Computed values

Q: What does rev-vdW-DF2 give for TiNb3CN3 (space group R3m, no. 160) (ε_biax = -4.5% in the (10-10) plane)?
A: The electronic density of states near the Fermi level (within about 0.2 eV) is 0.377 states/eV per atom.

Q: What does rVV10 give for CrFe5Pd2 (space group I4/mmm) (remark: doubtful)?
A: The electronic density of states near the Fermi level (within about 0.2 eV) is 1.067 states/eV per atom, the spin polarization near the Fermi level is -30.35 %, the Hill-averaged shear modulus GH is 74.46 GPa, the VRH Young's modulus is 183.0 GPa, the elastic stiffness c11 is 156.6 GPa and the elastic stiffness c12 is 65.32 GPa.

Task: estimate the LAK result for Sc6LuGaO (space group F-43m) (remark: doubtful: it includes the strain energy of another functional's geometry).
Answer: ΔHf -0.7 eV atom⁻¹

Q: What does HSEsol give for M'-LuTaO4 (space group P2/c, no. 13) (ε_biax = +2% in the (100) plane)?
A: The computed lowest direct bandgap is 5.948 eV.

Q: What does MACE-MPA-0 (machine-learned potential) give for InTe2 (space group P-3m1, no. 164) (biaxially strained by +1% in the (10-10) plane, cell otherwise fixed)?
A: The strain energy per atom is 1.518 meV/atom and the half-trace of the in-plane stress tensor (compression negative) is 0.772 GPa.

Q: What does r²SCAN+D3(BJ) give for Si2H2Cl4 (space group P21/c, no. 14)?
A: The average volume per atom is 23 Å³/atom.

Q: What does MACE-MPA-0 (machine-learned potential) give for BaCa2Cu2In2 (space group R-3m, no. 166) (remark: doubtful: it relaxed to a cell whose proportions differ from the given one's by over 8%; without LO-TO splitting)?
A: The ω_max(Γ) is 178 cm⁻¹.

Q: What does r²SCAN+rVV10 give for Y2CoWO6 (space group R-3, no. 148) (without spin polarization)?
A: The computed band gap is 0.0 eV.

Q: What does SCAN give for KHgH3 (space group Pm-3m, no. 221)?
A: The electronic density of states near the Fermi level (within about 0.2 eV) is 0.112 states/eV per atom.

Q: What does PBEsol give for LaHgSbS (space group R-3m, no. 166)?
A: The average volume per atom is 28 Å³/atom.

Task: estimate the r2SCAN result for VCo7 (space group P-6m2) (remark: doubtful).
Answer: polycrystalline transverse sound velocity 3.262 km s⁻¹ and Debye temperature derived from elastic moduli 490.4 K

Task: estimate the PET-OMat-S (machine-learned potential) result for La2Zn5Al3 (space group P-4m2) (remark: without LO-TO splitting).
Answer: ω_max(Γ) 322 cm⁻¹

Q: What does HSE06 give for L10 AuCu (space group P4/mmm, no. 123) (remark: doubtful: it relaxed to a cell whose proportions differ from the given one's by over 8%)?
A: The electronic density of states near the Fermi level (within about 0.2 eV) is 0.188 states/eV per atom and the average electron speed at the Fermi level is 13.35 10⁵ m/s.

Task: estimate the HSE06 result for Ag7Zr6F31 (space group R-3, no. 148) (+1% uniaxial strain parallel to [11-20]).
Answer: computed lowest direct bandgap 4.922 eV, strain energy per atom 0.331 meV/atom and σ (uniaxial, tension positive) 0.795 GPa

Task: estimate the HSE06 result for CaPtSi3 (space group Cmmm, no. 65).
Answer: ΔHf -0.6 eV atom⁻¹

Q: What does optB86b-vdW give for CoNi (space group R-3m)?
A: The magnetization M is 1.1 μB per atom.
In experiments on CoNi (alloy, Fm-3m), the saturation moment per atom is 1.235 μB (magnetic induction).

Q: What does optPBE-vdW give for IrF4 (space group Fdd2)?
A: The magnetization M is 0.2 μB per atom.

Task: estimate the r2SCAN result for Co7Si (space group Fm-3m, no. 225).
Answer: unit-cell parameter a 7.022 Å, crystal density 8.454 g/cc and average nearest-neighbor distance 2.483 Å

Task: estimate the r2SCAN result for MnRuZn4 (space group Immm, no. 71) (remark: not the ground state).
Answer: bulk modulus B0 135 GPa

Task: estimate the r2SCAN result for IrCuZn6 (space group Pmm2, no. 25).
Answer: bulk modulus B0 134 GPa

Q: What does r2SCAN give for LaNiO2 (space group P4/mmm, no. 123) (under uniaxial strain of +2.4% in the [001] direction, other dimensions fixed)?
A: The computed band gap is 0.0 eV.

Q: What does BEEF-vdW give for TaTi (space group P4/nmm, no. 129) (ε_biax = -1.5% in the (100) plane)?
A: The average volume per atom is 18 Å³/atom.

Q: What does TM give for YTi2Co2 (space group I4/mmm, no. 139) (remark: doubtful: it includes the strain energy of another functional's geometry)?
A: The ΔHf is -0.2 eV atom⁻¹.

Task: estimate the GFN1-xTB (tight binding) result for NbTiSe4 (space group Cmmm).
Answer: electronic density of states near the Fermi level (within about 0.2 eV) 1.443 states/eV per atom

Task: estimate the rVV10 result for C12H9NOS2 (space group P21/c, no. 14) (remark: doubtful: the cell isn't fully relaxed).
Answer: average volume per atom 11 Å³/atom
As measured, it has a volume of 11.04 Å³/atom (100 K, diffraction).

Task: estimate the SG4 result for Nb5C4N (space group R-3m, no. 166) (pressure: 2.5 GPa).
Answer: computed band gap 0.0 eV

Task: estimate the evGW0@r²SCAN result for KAgH3 (space group I4/mmm, no. 139).
Answer: computed lowest direct bandgap 1.227 eV

Task: estimate the HSE06 result for GeO2 (space group C2/m).
Answer: computed lowest direct bandgap 4.332 eV
Measurements on GeO2 (rutile, P42/mnm) find a band gap of 4.68 eV.

Task: estimate the r²SCAN+D3(BJ) result for CCl3F3Si (space group C2/m, no. 12) (+1.6% uniaxial strain parallel to [100]).
Answer: CBM effective mass 2.10 m0

Task: estimate the SevenNet-0 (machine-learned potential) result for Nb2WHfO8 (space group Cmmm) (remark: doubtful: it relaxed to a cell whose proportions differ from the given one's by over 8%).
Answer: lowest optical-branch frequency at the BZ center (negative for an imaginary mode) -30.95 cm⁻¹

Q: What does HSE12s give for RbYBiH (space group R3m, no. 160) (at the lattice parameters of RbInBiH)?
A: The CBM effective mass is 1.62 m0.

Q: What does PET-OMat-S (machine-learned potential) give for Zr5BSn3 (space group P63/mcm)?
A: The average volume per atom is 21 Å³/atom.